DFT results

| crystal | symmetry | case | theory | remark | result | measured |
|---|---|---|---|---|---|---|
| AgScS2 | R3m | neutral S vacancy (4-fold site), 28-atom cell, from the pure elements | PBE | - | defect formation energy 2.69 eV | - |
| orthorhombic barium lead oxide | - | neutral Pb vacancy, 30-atom cell, from the pure elements | r²SCAN | - | defect formation energy 8.45 eV | - |
| ordered Zr0.5Ti0.5Si2 | Amm2 | Mo substitutional on Ti, 1 in 5 | PBE | doubtful: it includes the strain energy of another functional's geometry | substitution energy 1.46 eV | - |
| fluorite-type Sn2Pt | - | (111) facet, 14.9 Å film | WC | - | density of states within about 0.2 eV of the Fermi level 0.478 states/eV per atom | - |
| rock-salt HfC | Fm-3m | (110) surface, 4.9 Å film | SevenNet-l3i5 (machine-learned potential) | - | surface energy 3.30 J/m2 | HfC (phase not stated): mean surface energy = 1.825 J/m² (1773 K, multiphase equilibrium) |
| BiMgK | P4/nmm | neutral Bi vacancy, 24-atom cell, from the pure elements | r²SCAN | - | defect formation energy 3.35 eV | - |
| ordered Ga0.2Al0.8As | Imm2 | (100) facet, 4.1 Å film | PBEsol | doubtful: it includes the strain energy of another functional's geometry | surface energy 0.65 J/m2 | - |
| corundum-type indium sesquioxide | - | - | PBEsol+D3(BJ) | - | volume 12.8 Å³/atom | volume = 12.61 Å³/atom (diffraction) |
| bcc elemental chromium | - | (111) facet, 9.9 Å film | PBE | doubtful | surface energy 3.41 J/m2 | Cr (bcc, Im-3m): mean surface energy = 2.32 J/m² (value for 0 K) |
| PbGeAs2 | Cm | - | MACE-MPA-0+D3(BJ) (machine-learned potential) | without LO-TO splitting | top optical phonon 244 cm-1 | - |
| Ge2Si2N4SO | Cm | - | PBEsol+D3 | - | computed band gap 3.27 eV | - |
| PbSb4Te7 | P-3m1 | neutral Sb-on-Te antisite defect (site 1 of 4), 36-atom cell, from the pure elements | rVV10 | - | defect formation energy 0.56 eV | - |